Calculated properties

Calculations on Ta3Ni4 (I4/mmm) (+2% uniaxial strain along [100]) with LDA (VWN) yield a theoretical VBM–CBM gap of 0.00 eV.
With HISS, we obtain for Co2NiCu (P4mm) a theoretical VBM–CBM gap of 0.00 eV.
Calculations on Ac<sub>2</sub>SiCl<sub>2</sub> (P-3m1, No. 164) with rev-vdW-DF2 yield a theoretical VBM–CBM gap of 0.51 eV.
Calculations on C<sub>24</sub>H<sub>16</sub>S<sub>2</sub> (P2<sub>1</sub>/c, No. 14) with r2SCAN+D3(BJ)-ATM yield a theoretical VBM–CBM gap of 1.88 eV.
Calculations on Cr<sub>4</sub>Al<sub>11</sub> (P-1, No. 2) with PBEsol yield a theoretical VBM–CBM gap of 0.00 eV.
Calculations on Cr3Si-type V<sub>3</sub>Ge (shear strain of +5.4% between the [110] and [001] directions) with LDA yield a theoretical VBM–CBM gap of 0.00 eV. In experiments on unstrained V3Ge (Pm-3n), the band gap is 0 eV (a metal, no gap).
Calculations on V<sub>2</sub>Rh<sub>3</sub> (I4/mmm, No. 139) (with the lattice vectors of V<sub>2</sub>Pd<sub>3</sub>) with MS0 yield a theoretical VBM–CBM gap of 0.00 eV.
Calculations on Pb3GeSe4 (I4/mmm) (on the lattice of Pb3SnSe4) with vdW-DF-cx yield a theoretical VBM–CBM gap of 0.37 eV.
Calculations on Pb<sub>2</sub>TiSnO<sub>6</sub> (Fm-3m, No. 225) with HSEsol yield a theoretical VBM–CBM gap of 3.68 eV.
Calculations on cubic perovskite SrSiO<sub>3</sub> ((001) biaxial strain, ε<sub>∥</sub> = -1.5%, ε<sub>⊥</sub> = 0) with HSE06 yield a theoretical VBM–CBM gap of 5.22 eV.
With HSE06, we obtain for LuGaF<sub>6</sub> (R-3, No. 148) a theoretical VBM–CBM gap of 8.78 eV.
Calculations on ZrGe<sub>5</sub>As<sub>8</sub> (I-4, No. 82) with PBEsol yield a theoretical VBM–CBM gap of 0.00 eV.
Calculations on Ruddlesden–Popper Sr<sub>3</sub>Ti<sub>2</sub>O<sub>7</sub> with vdW-DF-cx yield a theoretical VBM–CBM gap of 1.91 eV. In the lab, it shows a band gap of 3.14 eV (powder, UV-visible diffuse reflectance).
With BEEF-vdW, we obtain for WMoS<sub>2</sub>Te<sub>2</sub> (P-3m1, No. 164) a theoretical VBM–CBM gap of 0.00 eV.
Calculations on PtS (P4<sub>2</sub>/m, No. 84) ((100) biaxial strain, ε<sub>∥</sub> = +2%, ε<sub>⊥</sub> = 0) with r²SCAN yield a theoretical VBM–CBM gap of 0.25 eV. Experimentally, unstrained PtS (P42/mmc) has an optical gap of 0.8 eV (300 K, direct).
With r²SCAN, we obtain for CoIn<sub>6</sub> (P4/mmm, No. 123) (+1% [100] uniaxial strain) a theoretical VBM–CBM gap of 0.00 eV.
Calculations on TiMoVO<sub>6</sub> (P-31c, No. 163) with HSE06 yield a theoretical VBM–CBM gap of 0.00 eV.
Calculations on Hf<sub>2</sub>S (P6<sub>3</sub>/mmc, No. 194) (shear strain of +2.25% between the [0001] and [11-20] directions) with HSE06 yield a theoretical VBM–CBM gap of 0.00 eV.
Calculations on CoTaNbSb3 (I212121) with PBEsol yield a theoretical VBM–CBM gap of 0.00 eV.
Calculations on Fe2WCSn (P4/mmm) (+2% biaxial strain in the (001) plane, other dimensions held) with mBEEF yield a theoretical VBM–CBM gap of 0.00 eV.
With rMS-RPBEl, we obtain for Mo<sub>12</sub>IrRh<sub>3</sub> (Fm-3, No. 202) a theoretical VBM–CBM gap of 0.00 eV.
Calculations on Ir<sub>4</sub>CuNi<sub>3</sub> (Pmm2, No. 25) with TM yield a theoretical VBM–CBM gap of 0.00 eV.
Calculations on Sc5Sb4Se (I4/m) (-0.75% uniaxial strain along [100]) with PBEsol yield a theoretical VBM–CBM gap of 0.00 eV.
Calculations on Zn<sub>2</sub>HgS<sub>2</sub>Te (I-4m2, No. 119) (under 1.5 GPa) with DD-r2SCANH yield a theoretical VBM–CBM gap of 1.36 eV.